With vdW-DF3-opt2, we obtain for CV4 (space group #141) a calculated band gap of 0.0 eV.
Calculations on AlB2N3 (space group #36) (+1% biaxial strain in the (001) plane) with B3LYP yield a calculated band gap of 6.3 eV.
With HSE12s, we obtain for Ir10NiPt (space group #139) a calculated band gap of 0.0 eV.
In experiments on LiGaS2 (Pna21), the band gap is 3.93 eV (300 K, optical absorption). Calculations on lithium thiogallate (space group #115) with r2SCAN+D3(BJ) yield a calculated band gap of 2.7 eV.
Calculations on Y6P3TeS2 (space group C2/m) (+2.25% shear strain between [100] and [010]) with r2SCAN+SOC yield a calculated band gap of 0.0 eV.
Calculations on GeN2OSi (space group #8) (+1% biaxial strain in the (001) plane) with DFT-PBEsol yield a calculated band gap of 3.6 eV.
With PBEsol0, we obtain for Li2GaBSe4 (space group I-4) a calculated band gap of 4.0 eV.
With r2SCAN+D3(BJ)-ATM, we obtain for Al3O8ScZn2 (space group #166) a calculated band gap of 4.3 eV.
Calculations on Rh2CdLi3 (space group Cmmm) with DFT (LDA) yield a calculated band gap of 0.0 eV.
Calculations on SeO2 (space group P42/mbc) (+0.75% shear strain between [110] and [001]) with GW (G0W0@r2SCAN) yield a calculated band gap of 5.6 eV.
When HfSe3 (P21/m) is measured, the optical gap is 1.02 eV (ZrSe3 type, diffuse reflectance spectroscopy). With HISS, we obtain for HfSe3 (space group P21/m) a calculated band gap of 1.3 eV.
With DFT-PBEsol, we obtain for AsBiCa2Cu2 (space group #187) a calculated band gap of 0.0 eV.